DFT results

crystal, space group, system, functional, remark, result, experiment
chalcopyrite copper gallium ditelluride, -, "Ru atom occupying a Ga lattice site (Ru_Ga), 1 of 10 replaced", DFT-HSE06, doubtful, calculated largest eigenvalue gap in the neighborhood of the Fermi level 0.338 eV; calculated electronic gap between occupied and empty levels 0.338 eV, "undoped CuGaTe2 (chalcopyrite, I-42d): band gap 1.23 eV"
Cd3HgSe4, Pm, -, mBJ, -, calculated largest eigenvalue gap in the neighborhood of the Fermi level 1.348 eV; calculated electronic gap between occupied and empty levels 1.348 eV, -
Cd6HgS5Se2, R3m, "neutral S vacancy (V_S) (site 4 of 5), 42-site supercell", DFT-HSE06, -, calculated largest eigenvalue gap in the neighborhood of the Fermi level 1.128 eV; calculated electronic gap between occupied and empty levels 1.128 eV, -
Ag2CO3, P21/m, "Se substituting for C, 25% Se", DD-r2SCANH, -, calculated largest eigenvalue gap in the neighborhood of the Fermi level 3.038 eV; calculated electronic gap between occupied and empty levels 3.038 eV, "Ag2CO3 (P21/m): optical gap 2.36 eV (from a Tauc plot for an indirect gap, at an unstated temperature, by diffuse reflectance, on a powder)"
A-lanthanum sesquioxide, -, -, RS-DDH, -, calculated largest eigenvalue gap in the neighborhood of the Fermi level 5.762 eV; calculated electronic gap between occupied and empty levels 5.762 eV, band gap 6.0 eV
Ba4SrTe5, Fmmm, -, DFT-HSE06, -, calculated largest eigenvalue gap in the neighborhood of the Fermi level 2.320 eV; calculated electronic gap between occupied and empty levels 2.320 eV, -
CrGaSe3, Cc, "Ti atom occupying a Cr lattice site (Ti_Cr), 1 of 6 replaced", HISS, doubtful, calculated largest eigenvalue gap in the neighborhood of the Fermi level 1.522 eV, -
delafossite copper indium oxide, -, "Ca atom occupying an In lattice site (Ca_In), 1 of 7 replaced", DFT-PBEsol, -, calculated largest eigenvalue gap in the neighborhood of the Fermi level 0.779 eV; calculated electronic gap between occupied and empty levels 0.000 eV, -
RbK3Au2P2, Pm, "neutral Au-on-K antisite defect (Au_K) (site 3 of 3), 32-site supercell", revPBE0, -, calculated largest eigenvalue gap in the neighborhood of the Fermi level 1.652 eV; calculated electronic gap between occupied and empty levels 1.652 eV, -
antifluorite magnesium methanide, -, "Te atom occupying a Mg lattice site (Te_Mg), 1 of 32 replaced", GW (G0W0 from HSE06), -, calculated largest eigenvalue gap in the neighborhood of the Fermi level 0.929 eV; calculated electronic gap between occupied and empty levels 0.929 eV, -
MgSO4 (anhydrous magnesium sulfate), Pmn21, "neutral O vacancy (V_O) (site 1 of 3), 24-site supercell", WC, -, calculated largest eigenvalue gap in the neighborhood of the Fermi level 5.468 eV; calculated electronic gap between occupied and empty levels 5.468 eV, -
LuO2, C2/m, "As substituting for O (next to 1 O), 1 in 16", HSEsol, -, calculated largest eigenvalue gap in the neighborhood of the Fermi level 2.175 eV; calculated electronic gap between occupied and empty levels 1.184 eV; total spin magnetic moment of the cell 1 μB; highest spin magnetic moment among all atomic sites 0.153 μB, -
Ni3Zn2O8, C2/m, -, DFT-PBEsol, -, calculated largest eigenvalue gap in the neighborhood of the Fermi level 0.613 eV; calculated electronic gap between occupied and empty levels 0.613 eV, -
Na2SO3 (disodium sulfite), P-3, "N atom occupying an O lattice site (N_O), 1 of 18 replaced", DFT-HSE06, -, calculated largest eigenvalue gap in the neighborhood of the Fermi level 3.378 eV; calculated electronic gap between occupied and empty levels 2.563 eV; total spin magnetic moment of the cell 1 μB; highest spin magnetic moment among all atomic sites 0.251 μB, -
BaBr2F8 (barium tetrafluoridobromate(III)), I-4, -, DFT-HSE06, -, calculated largest eigenvalue gap in the neighborhood of the Fermi level 5.228 eV; calculated electronic gap between occupied and empty levels 5.228 eV, -
KVS2O8, C2/m, "neutral V interstitial, 36-atom cell", DFT-r2SCAN, -, calculated largest eigenvalue gap in the neighborhood of the Fermi level 1.029 eV; calculated electronic gap between occupied and empty levels 0.000 eV, -